Computed values

With DFT-PBEsol, we obtain for PbCd2SeTe2 [P3m1, No. 156] a V/N of 35.3 Å3/atom.
Calculations on silver arsenate [R3c, No. 161] ([11-20] axis strained uniaxially by +1%) with MACE-MPA-0 (machine-learned potential) yield a V/N of 15.5 Å3/atom. In the lab, unstrained Ag3AsO4 (P-43n) shows a volume of 14.31 Å³/atom (diffraction).
Calculations on Sn4SSe3 [C2/m, No. 12] ([001] axis strained uniaxially by -2.4%) with DFT (LDA) yield a V/N of 25.4 Å3/atom.
Calculations on scheelite-type barium molybdate [I4_1/a, No. 88] ([100] axis strained uniaxially by +3%) with DFT-HSE06 yield a V/N of 17.0 Å3/atom. In the lab, unstrained BaMoO4 (I41/a) shows a volume of 16.67 Å³/atom (298 K, diffraction).
Calculations on 2Ha-tantalum diselenide ([1-100] axis strained uniaxially by +2.4%) with r2SCAN+D3(BJ) yield a V/N of 22.6 Å3/atom. Experimentally, unstrained TaSe2 (P63/mmc) has a volume of 21.58 Å³/atom (diffraction).
Calculations on NiMo [Pm-3m, No. 221] with DFT-r2SCAN yield a V/N of 13.1 Å3/atom.
With DFT-HSE06, we obtain for Y3Mn2In3 [P-62m, No. 189] (remark: doubtful) a V/N of 25.3 Å3/atom.
With GAM, we obtain for CsRbIrCl4Br2 [I-4m2, No. 119] a V/N of 31.8 Å3/atom.
With PET-OMat-S (machine-learned potential), we obtain for Mn5Co6Ge [Immm, No. 71] ([001] axis strained uniaxially by +2%) a V/N of 11.6 Å3/atom.
With r2SCAN+D3(BJ), we obtain for C4H9N7 [P2_1/m, No. 11] (under an applied pressure of 8 GPa) a V/N of 6.8 Å3/atom. Measurements on C4H9N7 (P21/m) at ambient pressure find a volume of 9.42 Å³/atom (273 K, diffraction).
With PET-OMat-S (machine-learned potential), we obtain for InN [P42/mnm] (-1% biaxial strain in the (001) plane) a V/N of 16.6 Å3/atom. In the lab, unstrained InN (P63mc) shows a volume of 15.39 Å³/atom (diffraction).
With PET-MAD-S 1.6 (machine-learned potential), we obtain for Zr2Au4Ag3 [C2/m, No. 12] a V/N of 18.3 Å3/atom.
Calculations on SnH3Cl [Cmc2_1, No. 36] with r2SCAN+D3(BJ) yield a V/N of 17.9 Å3/atom.
With DFT-r2SCAN, we obtain for Ba2BiPbS6 [P4/mmm] a V/N of 28.3 Å3/atom.
With DFT-r2SCAN, we obtain for AgMnZnAsTe4 [I-4] a V/N of 31.8 Å3/atom.
With DFT-PBEsol, we obtain for Ag4In4Se5S3 [P1, No. 1] (ε_biax = +1% in the (001) plane) a V/N of 26.2 Å3/atom.
With DFT-r2SCAN, we obtain for CrAsSiO [Pmmn] (spins parallel) a V/N of 17.9 Å3/atom.
Calculations on MnFeCo4Ga2 [R-3m, No. 166] (ordered R-3m structure with 100% unlike-atom pairs) with DFT-PBEsol yield a V/N of 11.2 Å3/atom.
With DFT-PBEsol, we obtain for Ba2SnGeO6 [P4/mmm, No. 123] a V/N of 13.1 Å3/atom.
With DFT-PBEsol, we obtain for FeNi2Ga [P4/mmm, No. 123] a V/N of 11.3 Å3/atom.
With DFT-PBEsol, we obtain for TaRu7 [Fm-3m, No. 225] a V/N of 13.8 Å3/atom.
Calculations on CrCu2ZnN [P4/mmm, No. 123] with DFT-PBEsol yield a V/N of 11.3 Å3/atom.
Calculations on Rb4BeAsP [R3m, No. 160] with rSCAN yield a V/N of 37.5 Å3/atom.
With SG4, we obtain for Zr4TaC3N2 [R-3m, No. 166] a V/N of 12.0 Å3/atom.